Computed values

Task: estimate the PET-OMAD-S (machine-learned potential) result for Pd4Pt5Ru (P4/mmm).
Answer: volume 14.6 A^3/atom

Task: estimate the SevenNet-l3i5 (machine-learned potential) result for Pd2MgCa2 (Immm).
Answer: volume 23.2 A^3/atom

Task: estimate the EAM (force field) result for CuNiMo (P-6m2).
Answer: volume 13.5 A^3/atom

Q: What does rVV10 give for MoTe2 (P-6m2)?
A: The volume is 26.8 A^3/atom.
When MoTe2 (P63/mmc) is measured, the volume is 24.96 Å³/atom (diffraction).

Q: What does GGA-PBEsol give for Ag4Au3 (Immm)?
A: The volume is 16.8 A^3/atom.

Q: What does r²SCAN+rVV10 give for RhNi4Cu4 (I4/mmm)?
A: The volume is 11.2 A^3/atom.

Task: estimate the r²SCAN result for Ga3AlPd2La2Ge2 (C2).
Answer: volume 19.6 A^3/atom

Task: estimate the r²SCAN result for BiAlBa2O6 (Fm-3m).
Answer: volume 13.4 A^3/atom

Task: estimate the MACE-MPA-0 (machine-learned potential) result for In2RbCsAs2O (Cm).
Answer: volume 29.6 A^3/atom

Task: estimate the r²SCAN result for scheelite CrErO4.
Answer: volume 11.6 A^3/atom
In experiments on CrErO4 (I41/amd), the volume is 12.84 Å³/atom (diffraction).

Q: What does TM give for Ga2WTi2 (P4/mbm)?
A: The volume is 15.4 A^3/atom.

Q: What does r²SCAN give for AgNiMg2 (Fm-3m)?
A: The volume is 15.9 A^3/atom.

Task: estimate the SevenNet-l3i5 (machine-learned potential) result for Sn2Ti6O (P-3m1).
Answer: volume 16.2 A^3/atom

Task: estimate the GGA-PBEsol result for Cd4S3Se (Cm).
Answer: volume 25.4 A^3/atom

Q: What does r²SCAN give for Pb4Al4PdNi3 (P-43m)?
A: The volume is 19.1 A^3/atom.

Task: estimate the GGA-PBEsol result for AlCo4W (P-3m1).
Answer: volume 11.5 A^3/atom

Q: What does PET-MAD-S 1.6 (machine-learned potential) give for AgAu4Pd4 (I4/mmm)?
A: The volume is 16.4 A^3/atom.

Task: estimate the r²SCAN result for Bi2CoHf4 (I4/mcm).
Answer: volume 22.4 A^3/atom

Q: What does GGA-PBEsol give for CuBa2AsO (P21/m)?
A: The volume is 23.7 A^3/atom.

Task: estimate the SevenNet-l3i5 (machine-learned potential) result for ZnCaGe (P-62m).
Answer: volume 21.0 A^3/atom

Task: estimate the PET-OMat-S (machine-learned potential) result for Al4Ni3Rh (P4/mmm).
Answer: volume 12.4 A^3/atom

Q: What does rVV10 give for CrCu2Se4 (I-42m)?
A: The volume is 22.6 A^3/atom.

Q: What does r²SCAN+D3(BJ) give for ScIBr (P21/m)?
A: The volume is 29.9 A^3/atom.

Q: What does HSE give for Hg6CdSeTeS5 (Cm)?
A: The volume is 27.6 A^3/atom.

Q: What does GGA-PBEsol give for V2BaO6 (C2/m)?
A: The volume is 17.9 A^3/atom.

Q: What does PET-OMat-S (machine-learned potential) give for Al3NiCa3Si2 (P-62m)?
A: The volume is 19.7 A^3/atom.

Q: What does SevenNet-l3i5+D3(BJ) (machine-learned potential) give for GaAlFe2K2H12 (C2) (remark: doubtful: it relaxed to a cell whose proportions differ from the given one's by over 8%)?
A: The volume is 10.2 A^3/atom.

Task: estimate the MACE-MPA-0 (machine-learned potential) result for Al4RhRu3 (P4/mmm).
Answer: volume 13.6 A^3/atom

Task: estimate the GGA-PBEsol result for ZnAu4 (R-3m).
Answer: volume 16.4 A^3/atom

Task: estimate the PET-MAD-S 1.6 (machine-learned potential) result for NaGeF2Br (P21/m).
Answer: volume 19.3 A^3/atom

Task: estimate the GGA-PBEsol result for ThNF (R-3m).
Answer: volume 15.3 A^3/atom

Task: estimate the r²SCAN result for SnAl4SiTe2 (I-4).
Answer: volume 28.3 A^3/atom